Computed values

montroydite (HgO), nitrogen dopant on an oxygen site, 1 in 16 by PBE+D3 (remark: doubtful: it includes the strain energy of another functional's geometry) => substitution energy 3.31 eV
rocksalt ZrC by PBE => volume 13.1 Å³/atom; vs expt.: volume = 12.98 Å³/atom (298 K, diffraction)
Sb$_{2}$SeTe$_{2}$, sheet, under +0.75% of biaxial strain in its plane by LAK (remark: doubtful) => ionization energy 5.55 eV
Heusler LiPd$_{2}$Ga(110) slab, 10.5 Å film by r²SCAN => density of states within about 0.2 eV of the Fermi level 0.333 states/eV per atom
SnGeBi$_{4}$Te$_{8}$ [No. 8], sheet, 1 layer by LDA (remark: doubtful: it includes the strain energy of another functional's geometry) => energy of formation -0.14 eV/atom
LaYPd5Zn5 [P3m1], In substituting for Zn (site 3 of 3), 1 in 15 by PET-MAD-S 1.6 (machine-learned potential) => substitution energy 0.20 eV
HfZrGeSnO$_{8}$ [No. 82] by PBEsol => lattice constant a 4.976 Å, lattice constant c 10.53 Å
TaNbN$_{2}$ [No. 164] by SevenNet-l3i5 (machine-learned potential) (remark: without LO-TO splitting) => top optical phonon 695 cm-1
Hf$_{2}$CO(10-10) slab [No. 166], 4.7 Å film by PBE (remark: doubtful: it includes the strain energy of another functional's geometry) => surface energy 2.36 J/m2
InGa$_{2}$Al$_{2}$As$_{5}$(11-20) slab [No. 160], 8.2 Å film by PBE => mean distance to the nearest neighbour 2.485 Å, distance between the film's outermost nuclei 7.228 Å, shortest distance between two atoms 2.450 Å
BiCu(11-20) slab [No. 194], 6.6 Å film by MACE-MPA-0 (machine-learned potential) => surface energy 0.53 J/m2
Ge$_{2}$SiC(11-20) slab [No. 156], 7.1 Å film by r²SCAN => electron affinity 4.54 eV